Simulation summary

Ba3Sr2CaPd3Ag3 [C2], -1% biaxial strain in the (100) plane by HSE06 → cell volume per atom 31.0 Å³ per atom
Al2PAs [P3m1, #156] by GFN1-xTB (tight binding) → cell volume per atom 21.5 Å³ per atom
SrPdSb [P63/mmc, #194] by PBEsol → cell volume per atom 26.4 Å³ per atom
AlBiO3 [C2/m, #12] by PET-OMat-S+D3(BJ) (machine-learned potential) → cell volume per atom 12.1 Å³ per atom
SnNb2O6 [C2/c], -3.6% uniaxial strain along [100] by r2SCAN → cell volume per atom 12.8 Å³ per atom [lab value: unstrained SnNb2O6 (C2/c): volume 12.87 Å³/atom (diffraction)]
MnTaMoIr [P42/mmc, #131] by PET-OMat-S (machine-learned potential) → cell volume per atom 15.4 Å³ per atom
antiperovskite tetracobalt nitride, biaxial ε∥ = +0.75%, (001) plane by PBEsol → cell volume per atom 10.1 Å³ per atom
Ti2Al [Cmcm, #63] by MACE-MPA-0 (machine-learned potential) → cell volume per atom 16.5 Å³ per atom
RuCo2Ir2ZnGa2 [P4mm, #99] by HSE06 → cell volume per atom 13.4 Å³ per atom
VNbO5 [P4/nmm] by PET-OMAD-S+D3(BJ) (machine-learned potential) → cell volume per atom 12.9 Å³ per atom
niobium dioxide [I41/amd, #141] by r2SCAN → cell volume per atom 11.8 Å³ per atom [lab value: NbO2 (I41/a): volume 11.68 Å³/atom (diffraction)]
chalcopyrite magnesium germanium arsenide, biaxial ε∥ = -1.2%, (100) plane by r2SCAN → cell volume per atom 24.3 Å³ per atom